Simulation summary

Q: What does PBE+D3(BJ) give for a 2D slab of gamma-InSe (1 layer thick)?
A: The electron affinity χ is 4.37 eV.
Experiment gives InSe (layered, R3m) an electron affinity of 4.45 eV (few layers).

Task: estimate the DFT-PBEsol result for the (100) face of silver indium selenide (AgInSe₂) (space group P4/nmm, tetragonal) (thickness t = 7.8 Å).
Answer: electron affinity χ 4.90 eV

Task: estimate the HSEsol result for the (110) surface of Pb2SSe (space group P4/mmm) (12.0 Å film).
Answer: electron affinity χ 3.39 eV

Q: What does DFT-PBEsol give for the (010) face of tantalum oxide (Ta₂O₅) (space group Cmmm, orthorhombic) (thickness t = 19.7 Å)?
A: The electron affinity χ is 4.76 eV.
In experiments on Ta2O5 (phase not stated), the electron affinity is 3.3 eV.

Task: estimate the DFT-PBE result for the (111) face of magnesium phosphide (Mg₃P₂) (space group Pn3̄m, cubic) (thickness t = 3.5 Å).
Answer: electron affinity χ 3.06 eV

Task: estimate the PBEsol+U result for the (100) face of TiO₂(B) (space group C2/m, monoclinic) (thickness t = 5.8 Å).
Answer: electron affinity χ 4.01 eV
Experiment gives TiO2 (rutile, P42/mnm) an electron affinity of 3.9 eV (approximate).

Task: estimate the DFT (LDA) result for the (010) face of niobium vanadium oxide (NbVO₅) (space group Cm, monoclinic) (thickness t = 5.6 Å).
Answer: electron affinity χ 5.49 eV

Q: What does revPBE give for the (100) surface of GaAl4P3As2 (space group Imm2) (4.0 Å film)?
A: The electron affinity χ is 3.57 eV.

Q: What does DFT-HSE06 give for a neutral tellurium-on-selenium antisite defect (Te_{Se}) in a sheet of Bi₂Te₂Se (in-plane strain εxx = εyy = -1%, 35 atoms per cell)?
A: The electron affinity χ is 4.19 eV.

Task: estimate the HSE03 result for the (112̄0) face of thallium bismuth selenide (TlBiSe₂) (space group R3̄m, rhombohedral) (thickness t = 10.8 Å).
Answer: electron affinity χ 4.27 eV

Q: What does DFT-PBEsol give for a 2D slab of tungsten sulfide (WS₂)?
A: The electron affinity χ is 3.80 eV.

Task: estimate the PBE+D3(BJ) result for the (110) face of rubidium bromide (RbBr) (space group Pm3̄m, cubic) (thickness t = 5.6 Å).
Answer: electron affinity χ 1.43 eV